{"formula": "AlLuSi", "sg": "Cmcm, No. 63", "xc": "r2SCAN", "bulk modulus B0 [GPa]": 99}
{"formula": "CsBiS2", "sg": "C2/c", "xc": "r2SCAN+rVV10", "bulk modulus B0 [GPa]": 16}
{"formula": "BaO7Te2", "sg": "P2/c, No. 13", "xc": "r2SCAN", "bulk modulus B0 [GPa]": 64}
{"formula": "BeGaZr", "sg": "P63/mmc, No. 194", "xc": "r2SCAN", "bulk modulus B0 [GPa]": 128}
{"formula": "AlAsO3", "sg": "P6322, No. 182", "xc": "r2SCAN+rVV10", "bulk modulus B0 [GPa]": 57}
{"formula": "TaCo8", "sg": "I4/mmm", "case": "no spin", "xc": "r2SCAN", "bulk modulus B0 [GPa]": 275}
{"formula": "CoZr2", "sg": "I4/mcm, No. 140", "case": "spin-unpolarized", "experimental value": "CoZr2 (tetragonal CuAl2-type, I4/mcm): bulk modulus 100 GPa (303 K, high-pressure synchrotron XRD)", "xc": "r2SCAN", "bulk modulus B0 [GPa]": 121}
{"formula": "Heusler Co2MnSb", "sg": "Fm-3m", "xc": "r2SCAN", "bulk modulus B0 [GPa]": 182}
{"formula": "CeCr4O12Pt3", "sg": "Im-3, No. 204", "xc": "r2SCAN+U", "bulk modulus B0 [GPa]": 228}
{"formula": "B2Nb2Os", "sg": "P4/mbm, No. 127", "xc": "r2SCAN", "bulk modulus B0 [GPa]": 298}
{"formula": "Ba2FeN3", "sg": "Cmce", "xc": "r2SCAN", "bulk modulus B0 [GPa]": 81}
{"formula": "N5Zr4", "sg": "I4/m, No. 87", "xc": "r2SCAN", "bulk modulus B0 [GPa]": 210}